Simulation summary

MACE-MPA-0 (machine-learned potential) run on O2SrZr [R3m, no. 160] finished: lowest optical phonon at the zone centre (negative if imaginary) = 96.94 cm⁻¹
PBEsol+D3(BJ) run on AlBN2 [P3m1], (11-20) surface, 4.3 Å film finished: ionization energy = 5.01 eV
PBEsol run on MgTe [Fm-3m] finished: formation energy = -0.83 eV per atom; vs observed: MgTe (P63mc): formation enthalpy -208 kJ/mol (powder, tabulated experimental enthalpy)
HSE06 run on rhombohedral MoS2, isolated sheet, 3-layer slab finished: computed smallest direct gap = 2.240 eV
PBE run on R8 Ge [R-3], (11-20) surface, 17.5 Å film, hydrogen-capped finished: surface energy relative to the bulk and H2 molecules = 0.483 J/m²
PBEsol run on B20 CoGe [P213], (001) surface, 6.9 Å film finished: work function = 4.59 eV
PBE+SOC run on CdCuSe2 [R3m] finished: density of states within about 0.4 eV of the Fermi level = 0.554 states/eV per atom
PBEsol run on FeNi2Al3 [P-3m1] finished: Drude plasma energy (along c) = 4.366 eV, resistivity times mean free path, ρλ (mean over directions) = 10.58 10⁻¹⁶ Ω m², resistivity times mean free path, ρλ (in the basal plane) = 10.13 10⁻¹⁶ Ω m², resistivity times mean free path, ρλ (along c) = 11.60 10⁻¹⁶ Ω m², energy of mixing from FeAl and NiAl in the Pm-3m structure = 7.698 meV/atom, Poisson's ratio (Hill average) = 0.354
MACE-MPA-0 (machine-learned potential) run on Sc2AlN3 [C2/m] finished: lowest optical phonon at the zone centre (negative if imaginary) = 158.8 cm⁻¹
PBEsol run on rhombohedral In2O3, point defect Ce_In, 25% Ce doping (remark: doubtful: the moment doesn't fit the electron count, so bands are partly filled on this k-mesh) finished: computed widest gap near the Fermi level = 1.800 eV, computed gap between filled and empty levels = 0.000 eV; vs observed: undoped In2O3 (corundum (α), R-3c): optical gap 3.7 eV
PBEsol run on As2FeRbZr(100) [I-4m2, no. 119], 6.3 Å thick film finished: computed band gap = 0.00 eV
HSEsol run on FHfN(100) [Pmn2_1, no. 31], 5.0 Å thick film finished: electron affinity = 3.44 eV
PBE run on Si8GeC5Sn2 [P3m1] finished: formation energy = 0.58 eV per atom
LDA run on CdMgTe2 [P3m1], (11-20) surface, 11.4 Å film finished: electron affinity = 3.71 eV
LDA run on O2Si [C2, no. 5], point defect H_O (site 3 of 5), on 1 of 16 sublattice sites finished: net spin moment of the cell = 1 μB, largest spin moment on one atom = 0.769 μB
rSCAN run on fcc Hf(110), 9.4 Å thick film finished: work function = 3.37 eV; vs observed: Hf (P63/mmc): work function 3.53 eV (Richardson plot, bulk metal, thermionic emission)
PBEsol run on AsBi2SbSe3Te3, isolated sheet (remark: doubtful: the cell and its end members may not have kept one structure) finished: energy of mixing from Bi2Sb2Se3Te3 and Bi2As2Se3Te3 as such sheets = 0.857 meV/atom
PBE run on AlBiLaO6Sc [R3, no. 146] finished: transverse speed of sound in a polycrystal = 2.849 km/s, elastic Debye temperature = 399.9 K
LDA run on ordered PbSe0.5Te0.5(11-20) [R-3m, no. 166], 6.6 Å thick film finished: mean distance to the nearest neighbour = 2.985 Å, distance between the film's outermost nuclei = 4.465 Å, shortest distance between two atoms = 2.925 Å
HSE06 run on ordered Mg0.5Zn0.25Cd0.25Te [Pm, no. 6] finished: computed band gap = 2.17 eV
PBE run on O4TaTi [I-4m2, no. 119] finished: magnetic moment = 0.13 μB per atom
HSE06@PBE run on NNb(110) [I4_1md, no. 109], 7.2 Å thick film finished: electron affinity = 2.35 eV
PBE run on ordered W0.5Mo0.5Se2 [P-6m2, no. 187] finished: computed widest gap near the Fermi level = 0.888 eV, computed gap between filled and empty levels = 0.888 eV; vs observed: W0.5Mo0.5Se2 (monolayer, P63/mmc): optical gap 1.57 eV (monolayer, 300 K, photoluminescence)
PBE0@PBE run on trirutile-type MgO6Ta2(001), 9.2 Å thick film finished: ionization energy = 9.25 eV